Simulation summary

Task: estimate the PBEsol result for InYAl$_2$N$_4$ in P3m1 (-1.5% equibiaxial strain in (0001)).
Answer: cell volume per atom 13.2 Å^3/atom

Q: What does HSE06 give for Cs2Li2HfS4 in C222?
A: The cell volume per atom is 29.2 Å^3/atom.

Task: estimate the rev-vdW-DF2 result for TiSe$_2$ in R$\bar{3}$m.
Answer: cell volume per atom 22.3 Å^3/atom
In the lab, TiSe2 (P-3m1) shows a volume of 21.80 Å³/atom (diffraction).

Task: estimate the rev-vdW-DF2 result for CuSnBi in I4mm.
Answer: cell volume per atom 23.3 Å^3/atom

Task: estimate the GAM result for BiCuO2 in R-3m.
Answer: cell volume per atom 18.3 Å^3/atom

Task: estimate the rVV10 result for CIN in P4/nmm.
Answer: cell volume per atom 26.2 Å^3/atom

Task: estimate the PBEsol result for monoclinic Sn2Ge2SeSTe2 in #6.
Answer: cell volume per atom 25.6 Å^3/atom

Q: What does EAM (force field) give for Al$_3$W$_3$Mo$_2$ in Cmm2 (remark: doubtful: it relaxed to a cell whose proportions differ from the given one's by over 8%)?
A: The cell volume per atom is 16.6 Å^3/atom.

Task: estimate the r²SCAN result for SbAlPAs in Cm.
Answer: cell volume per atom 24.3 Å^3/atom

Task: estimate the PET-OMat-S (machine-learned potential) result for Ga4TiO8 in C2/m (at 6 GPa).
Answer: cell volume per atom 11.2 Å^3/atom

Q: What does HSE06+D3 give for C$_2$H$_6$Hg in P2$_1$/c (under 1 GPa pressure)?
A: The cell volume per atom is 10.2 Å^3/atom.

Q: What does r2SCAN+rVV10 give for Ni$_3$In in P6$_3$/mmc?
A: The cell volume per atom is 12.5 Å^3/atom.

Q: What does PBEsol give for MgZnO$_2$ in C2/m (-3% equibiaxial strain in (001))?
A: The cell volume per atom is 9.2 Å^3/atom.

Task: estimate the PET-MAD-S 1.6 (machine-learned potential) result for TaNb$_7$ in I4/mmm.
Answer: cell volume per atom 18.2 Å^3/atom

Q: What does PBEsol give for Sn$_2$Cd$_3$S$_3$Se$_2$ in Imm2?
A: The cell volume per atom is 29.4 Å^3/atom.

Task: estimate the rev-vdW-DF2 result for Hf$_2$Zr$_2$NbS$_{10}$ in P3m1 (+1% equibiaxial strain in (0001)).
Answer: cell volume per atom 22.0 Å^3/atom